Formula; Space group; System; Method; E_f [eV atom⁻¹]; experiment
CdCu15La16Sb32; I-42m; spin-unpolarized; r²SCAN+rVV10; -0.84; -
Al4Pr3Si6; P-3m1; -; r²SCAN; -0.49; -
BiK3Te3; P2_13; -; r²SCAN+rVV10; -0.95; -
η-MgZn2; P63/mmc; -; r²SCAN; -0.17; formation enthalpy = -0.113 eV/atom (298 K, tin solution calorimetry)
Pt8RhRe2; C2/m; -; r²SCAN; -0.12; -
cerium tetraboride; P4/mbm; -; r²SCAN+rVV10; -0.67; -
Tl2GeSe3; P-1; -; r²SCAN+rVV10; -0.43; -
VRuTe3; P2_1/m; -; r²SCAN+rVV10; -0.24; -